Calculated properties

Cs1 Sc1 Se1 Te1 in #160 | PET-MAD-S 1.6 (machine-learned potential) (remark: without LO-TO splitting) | highest phonon wavenumber at q = 0 (without LO–TO splitting): 260 1/cm
Bi2 S2 Se1 in #166 | PET-MAD-S 1.6+D3(BJ) (machine-learned potential) (remark: without LO-TO splitting) | highest phonon wavenumber at q = 0 (without LO–TO splitting): 262 1/cm
C1 La1 N2 O2 Y1 in #156, at 5 GPa | DFT-HSE06 (remark: without LO-TO splitting) | highest phonon wavenumber at q = 0 (without LO–TO splitting): 2180 1/cm
ordered Sn₀.₇₅Ge₀.₂₅S₀.₅Se₁.₅ in #156, uniaxial [11̄00] strain of +2.4%, laterally clamped | rVV10 (remark: without LO-TO splitting) | highest phonon wavenumber at q = 0 (without LO–TO splitting): 287 1/cm
Au2GaAlO4 in Pmma | PET-OMAD-S (machine-learned potential) (remark: without LO-TO splitting) | highest phonon wavenumber at q = 0 (without LO–TO splitting): 708 1/cm
As2 Au6 O6 S1 Se1 in #146, same cell size and shape as Ag₆As₂O₆SeS | DFT-PBEsol (remark: without LO-TO splitting) | highest phonon wavenumber at q = 0 (without LO–TO splitting): 1036 1/cm
Cl2 O4 Pb1 Sb2 Sr1 in #38 | DFT-HSE06 (remark: without LO-TO splitting) | highest phonon wavenumber at q = 0 (without LO–TO splitting): 606 1/cm
As4 Cd1 Ga4 Te1 in #160 | DFT-PBEsol (remark: without LO-TO splitting) | highest phonon wavenumber at q = 0 (without LO–TO splitting): 258 1/cm
stannite Cu₂HgSnSe₄, under uniaxial strain of +0.5% in the [110] direction | DFT-r2SCAN (remark: without LO-TO splitting) | highest phonon wavenumber at q = 0 (without LO–TO splitting): 228 1/cm
Ca2 Rh3 in #71 | DFT-PBEsol (remark: without LO-TO splitting) | highest phonon wavenumber at q = 0 (without LO–TO splitting): 263 1/cm
B1 S3 Y1 in #12 | PET-OMAD-S (machine-learned potential) (remark: without LO-TO splitting) | highest phonon wavenumber at q = 0 (without LO–TO splitting): 689 1/cm
Ga3 La1 Zn1 in #119 | MACE-MPA-0 (machine-learned potential) (remark: without LO-TO splitting) | highest phonon wavenumber at q = 0 (without LO–TO splitting): 225 1/cm
roquesite (CuInS₂), at 4.5 GPa | DFT-r2SCAN (remark: without LO-TO splitting) | highest phonon wavenumber at q = 0 (without LO–TO splitting): 347 1/cm [measured: CuInS2 (I-42d) at ambient pressure: highest zone-centre phonon 328 cm⁻¹ (infrared spectroscopy)]
O3 Si1 Zn1 in #161 | MACE-MPA-0+D3(BJ) (machine-learned potential) (remark: without LO-TO splitting) | highest phonon wavenumber at q = 0 (without LO–TO splitting): 821 1/cm
Al1 Au1 Zr1 in #186 | DFT-PBEsol (remark: without LO-TO splitting) | highest phonon wavenumber at q = 0 (without LO–TO splitting): 318 1/cm
Sr10MgCd in I4/mmm | DFT-r2SCAN (remark: without LO-TO splitting) | highest phonon wavenumber at q = 0 (without LO–TO splitting): 162 1/cm
TlBiS2 in R3m | DFT-HSE06 (remark: without LO-TO splitting) | highest phonon wavenumber at q = 0 (without LO–TO splitting): 250 1/cm
Cs1 K1 O4 Os1 in #82 | DFT-PBEsol (remark: without LO-TO splitting) | highest phonon wavenumber at q = 0 (without LO–TO splitting): 884 1/cm
Al1 Ti2 in #194 | DFT-r2SCAN (remark: without LO-TO splitting) | highest phonon wavenumber at q = 0 (without LO–TO splitting): 364 1/cm
Mg1 Sn1 Te4 Zn2 in #12 | DFT-PBEsol (remark: without LO-TO splitting) | highest phonon wavenumber at q = 0 (without LO–TO splitting): 208 1/cm
LiCd2GaS4 in I-42m | DFT-r2SCAN (remark: without LO-TO splitting) | highest phonon wavenumber at q = 0 (without LO–TO splitting): 341 1/cm
Cr1 Ta2 V3 in #166, same cell size and shape as Zr₂V₃Cr | DFT-PBEsol (remark: without LO-TO splitting) | highest phonon wavenumber at q = 0 (without LO–TO splitting): 340 1/cm
CuCN in R3m | r2SCAN+D3(BJ) (remark: doubtful: it relaxed to a cell whose proportions differ from the given one's by over 8%; without LO-TO splitting) | highest phonon wavenumber at q = 0 (without LO–TO splitting): 2203 1/cm
F1 H2 Tl3 in #71, at 1.5 GPa | optB88-vdW (remark: without LO-TO splitting) | highest phonon wavenumber at q = 0 (without LO–TO splitting): 509 1/cm